First-principles data

Formula	Space group	Case	Functional	Remark	Result	expt.
rhombohedral BaPtGa₂	R-3m, rhombohedral	-	PBEsol	without LO-TO splitting	top optical phonon 187 cm-1	-
monoclinic Pb₃Sn₂S₅	C2/m, monoclinic	(010) surface plane, thickness t = 8.2 Å	HSE06	-	theoretical band gap 1.57 eV	-
HfZrSe2Te2	Pm	-	OFR2	-	density of states within about 0.4 eV of the Fermi level 0.181 states/eV per atom	-
rhombohedral In₂Al₅P₂As₅	R3m, rhombohedral	-	PET-MAD-S 1.6 (machine-learned potential)	-	shear modulus (Hill average) 36.39 GPa; Young's modulus (Hill average) 92.45 GPa; elastic constant C11 122.8 GPa; elastic constant C12 43.15 GPa; elastic constant C13 34.07 GPa; elastic constant C33 135.9 GPa	-
orthorhombic Cd₂HgSe₂Te	Imm2, orthorhombic	-	Stillinger-Weber (force field)	-	volume 29.7 Å³/atom	-
γ-GaSe	R3m	Be substituting for Ga (site 1 of 2), 1 in 14	AK13	-	theoretical widest gap near the Fermi level 1.915 eV; theoretical gap between filled and empty levels 0.000 eV	undoped GaSe (R3m): band gap = 2.0 eV
tetragonal Zr₂Sn	I4/mcm, tetragonal	neutral zirconium vacancy defect, Zr-rich environment, 24 atoms per supercell	N12	doubtful: it includes the strain energy of another functional's geometry	defect formation energy 3.87 eV	-
rhombohedral Mo₂AlC	R3m, rhombohedral	(11-20) surface plane, thickness t = 4.5 Å	LDA	-	density of states within about 0.2 eV of the Fermi level 0.736 states/eV per atom	-
monoclinic Cd₂ZnSeTe₂	Cm, monoclinic	(010) surface plane, thickness t = 4.4 Å	HSE03	-	ionization energy 5.92 eV	-
La6MoO12	R-3	S substituting for O (next to 1 Mo), 8.33% S	HSE06	-	theoretical widest gap near the Fermi level 3.133 eV; theoretical gap between filled and empty levels 3.133 eV	-
tetragonal MnB	I4₁/amd, tetragonal	-	r2SCAN+rVV10	-	density of states within about 0.4 eV of the Fermi level 0.336 states/eV per atom; spin polarisation near the Fermi level -0.36 %; largest spin moment on one atom 2.335 μB	-
VRu3	P63/mmc	(0001) surface, 6.3 Å film	HISS	-	theoretical band gap 0.00 eV	-
Ge4HfSnO8	P2/m	neutral Ge vacancy (site 2 of 2), 42-atom cell	HSE06	doubtful: the result may have an error that comes from the set-up or the analysis	largest spin moment on one atom 0.147 μB	-
tetragonal ZrPd₅Ag₂	I4/mmm, tetragonal	(100) surface plane, thickness t = 6.0 Å	HSE12	-	theoretical band gap 0.00 eV	-
monoclinic Ga₂PAs	Pm, monoclinic	substitutional sulfur impurity at the phosphorus site (site 1 of 4), 1 out of 8	r2SCAN	-	lattice constant a 6.827 Å; lattice constant b 3.965 Å; lattice constant c 13.04 Å; mean distance from the doped site to its 4 nearest neighbours 2.471 Å; change in volume per atom 1.236 %	-
monoclinic BaInGa₂Ge	C2, monoclinic	(100) surface plane, thickness t = 7.2 Å	r2SCAN	doubtful: it includes the strain energy of another functional's geometry	surface energy 0.49 J/m2	-